Computed values

K₆MnS₄ (potassium manganese sulfide) (space group #186), (101̄0) facet, terminated by K over 2 K, from the bulk band edges | HSE06 | ionization potential: 3.02 eV
Mn₅Si (manganese silicide) (space group #65), (001) facet, terminated by Mn₂Si over 3 Mn | r2SCAN | electron work function: 4.19 eV
YBS₃O₁₂ (space group #15), Zr at the Y position, at the chemical potential limit most favorable to the defect | r²SCAN with HSE06 band edges | defect formation energy at mid-gap: 1.61 eV
BaSi₂O₅ (barium disilicate) (space group #62), F at the O position, Wyckoff 8d, x = 0.09, y = 0.04, z = 0.76 | r²SCAN with HSE06 band edges | (+1/-1) charge transition level above the VBM: 5.04 eV | (+1/-1) charge transition level below the CBM: 1.56 eV
Sr₂CrReO₆ (strontium chromium rhenium oxide) (space group #225) | r2SCAN | computed band gap with SOC: 0.00 eV; vs experiment: Sr2CrReO6 (Fm-3m): band gap = 0.21 eV (film, optical absorption and electrical transport)
KInTe2 (space group I4/mcm), (100) surface, ending in Te over KIn, from the bulk band edges | r²SCAN+rVV10 | electron affinity (EA): 4.28 eV
MgCdTe2 (space group P-4m2), interstitial Cd | r²SCAN+rVV10 with HSE06 band edges (remark: further charges may be stable) | emission linewidth at 300 K for hole capture by the +1 charge state: 0.31 eV
Gd₂Zn₆Ge₃ (gadolinium zinc germanide) (space group #189), (112̄1) facet, terminated by 4 Zn over Zn and, on the other side, terminated by Zn over Ge | r2SCAN | average surface formation energy: 1.00 J/m^2 | average tensile surface stress (τ11 + τ22)/2: 1.1 N/m
GaN (gallium nitride), pair made of the N vacancy and In at the Ga position | r2SCAN | (+3/+2) charge transition level above the VBM: -0.54 eV | (+2/+1) charge transition level above the VBM: -0.44 eV | (+1/0) charge transition level above the VBM: 2.38 eV
InGaZnO4 (space group P2/m), N on O's site next to a vacancy of Zn, an ordered alloy | PBE0 (remark: N_O–v_Zn(+2) can rearrange into a lower defect; the host may rearrange around N_O–v_Zn(+2); the host may rearrange around N_O–v_Zn(+1); N_O–v_Zn can rearrange into a lower defect) | (+2/+1) charge transition level above the VBM: 2.31 eV
Hg0.933V0.067Se (space group F-43m), random alloy | r²SCAN+rVV10 | mean atomic volume: 28.7 Å³ per atom
LaTe₂ (lanthanum ditelluride) (space group #129) | r²SCAN+rVV10 | formation enthalpy: -1.64 eV per atom
SrZn₂As₂O₈ (space group #14), Mn at the Zn position, Wyckoff position 4e at (0.43, 0.07, 0.72) | r²SCAN with HSE06 band edges (remark: further charges may be stable) | number of unpaired electrons in the +2 charge state: 3 | number of unpaired electrons in the +1 charge state: 4 | number of unpaired electrons in the -1 charge state: 4
Bi2O2(SO4) (space group C2/c), Bi vacancy | r²SCAN with HSE06 band edges | number of unpaired electrons in the +2 charge state: 1 | number of unpaired electrons in the +1 charge state: 2 | number of unpaired electrons in the -3 charge state: 0.00
ordered Hf₀.₇₅Zr₀.₂₅O₂ (space group #2), Al at the Zr position | r²SCAN with HSE06 band edges | emission bandwidth at 300 K for electron capture by a center of charge 0: 0.70 eV
ordered Cd₀.₅Zn₀.₅S (space group #33), S-on-Cd antisite defect | r²SCAN with HSE06 band edges | (-1/-2) charge transition level above the VBM: 1.82 eV | (-1/-2) charge transition level below the CBM: 0.86 eV